Calculations on orthorhombic BiAsO4 (bismuth arsenate) in Pbcn with r2SCAN+D3(BJ) yield a formation energy from the elements of -1.45 eV/atom. Measurements on BiAsO4 (phase not stated) find a formation enthalpy of -795.21 kJ/mol (298.15 K).
Calculations on tetragonal Cu2HgSnS4 in I-42m (ε_[100] = -1.6%, uniaxial) with r²SCAN yield a cell volume per atom of 21.3 Å^3/atom.
With PET-OMAD-S (machine-learned potential), we obtain for rhombohedral CaPd2Sb in R-3m a min. optical phonon freq. at Γ (imag. as negative) of 58.95 cm⁻¹.
With PET-MAD-S 1.6 (machine-learned potential), we obtain for tetragonal Li2CaSiSe4 in I-4 a min. optical phonon freq. at Γ (imag. as negative) of 56.67 cm⁻¹.
With HSEsol, we obtain for MnAlSi in Pnma a calculated E_g^dir of 2.250 eV.
With GGA-PBEsol, we obtain for orthorhombic NaHCl2 in Pnnm a calculated band gap of 5.54 eV.
With DD-PBE0+SOC, we obtain for hexagonal NaLuO2 in P63/mmc a calculated band gap of 6.39 eV.
Calculations on cubic Ba2LuPO6 in Fm-3m with r2SCAN0 yield a calculated E_g^dir of 7.506 eV.
Calculations on tetragonal Zr2PdIrCu2In2 in P-4m2 with r²SCAN yield a formation energy from the elements of -0.52 eV/atom.
Calculations on monoclinic Ca7MgSeSTe6 in Pm with GGA-PBEsol yield a bulk elastic modulus of 33 GPa.
With GGA-PBEsol, we obtain for rhombohedral NiCN2 (nickel carbodiimide) in R-3m (-1.5% (0001) biaxial strain) a largest normal-mode wavenumber at the simulation cell's Brillouin-zone center of 1971 cm⁻¹, a maximum site-projected spin moment of 1.130 Bohr magnetons, a total energy per atom referenced to zero strain of 2.533 meV atom⁻¹ and an average in-plane stress (σ_xx + σ_yy)/2 (tensile > 0) of -2.951 GPa.
With PET-OMAD-S (machine-learned potential), we obtain for tetragonal Mg2AgAlS4 in I-42m a G_H of 19.96 GPa, an E_Hill of 54.13 GPa, a c11 of 80.48 GPa, a c12 of 55.24 GPa, a c13 of 53.81 GPa and a c33 of 76.01 GPa.
Calculations on CaGeN in P4/nmm with HSE06 (remark: doubtful: it includes the strain energy of another functional's geometry) yield a formation energy from the elements of -0.62 eV/atom.
With r²SCAN, we obtain for orthorhombic ordered Cd0.5Mg0.5S in Pmn21 (ε_[001] = +2.4%, uniaxial) a length of lattice vector a of 4.039 Å, a b lattice parameter of 8.075 Å, a lattice constant c of 5.903 Å, a density of 3.464 g/cm3, a mean nearest-neighbour distance of 2.475 Å and a minimum first-shell distance around S of 2.449 Å.
Calculations on tetragonal Ga2PN in P-4m2 with GGA-PBEsol yield a min. optical phonon freq. at Γ (imag. as negative) of 127.4 cm⁻¹, a directionally averaged lattice thermal conductivity κ_L at 300 K of 44.00 W/(m K), a basal-plane (⊥ c) lattice thermal conductivity at T = 300 K of 44.64 W/(m K), a c-axis component of the lattice thermal conductivity tensor at 300 K of 42.71 W/(m K) and an average κ_L at 300 K (isotopically pure) of 45.38 W/(m K).
With PET-OMAD-S (machine-learned potential), we obtain for hexagonal Pt3Pd3Ge2Si in P-6 (remark: without LO-TO splitting) a top zone-centre optical mode of 359 cm⁻¹.
With GGA-PBEsol, we obtain for Rb2TiCl6 in P-3m1 (remark: without LO-TO splitting) a top zone-centre optical mode of 324 cm⁻¹.
Calculations on rhombohedral LaPdAuZn in R3m (with the lattice vectors of LaPdCuZn) with HSE06 yield a calculated band gap of 0.00 eV.
Calculations on monoclinic Al2O3 (alumina) in C2/m (with the lattice vectors of Ga2O3) with r²SCAN yield a calculated E_g^dir of 4.739 eV. As measured, unstrained Al2O3 (R-3c) has a band gap of 9.0 eV.
Calculations on monoclinic NaTlCaS2 in C2/m with r²SCAN yield a density of 4.265 g/cm3, a mean nearest-neighbour distance of 2.791 Å, a length of lattice vector a of 15.35 Å, a b lattice parameter of 4.791 Å, a lattice constant c of 8.228 Å and a β angle of the conventional unit cell of 121.4 deg.
With vdW-DF-cx, we obtain for Cs3RbAu2Sb2 in Pm (remark: doubtful) an electron band mass of 0.58 m_0.
Calculations on monoclinic Hf3S5Se in Cm with HSE06+D3(BJ) yield a min. optical phonon freq. at Γ (imag. as negative) of 54.21 cm⁻¹.
Calculations on trigonal Hf2SnPtSe8 in P3m1 with rVV10 yield a min. optical phonon freq. at Γ (imag. as negative) of 14.71 cm⁻¹.
With PBEsol+DMFT, we obtain for WC-type VN in P-6m2 a maximum long-time d-shell magnetic moment in the paramagnetic phase of 0.035 Bohr magnetons, a largest equal-time local magnetic moment of any d shell of 1.662 Bohr magnetons and a QP mass enhancement of 1.228.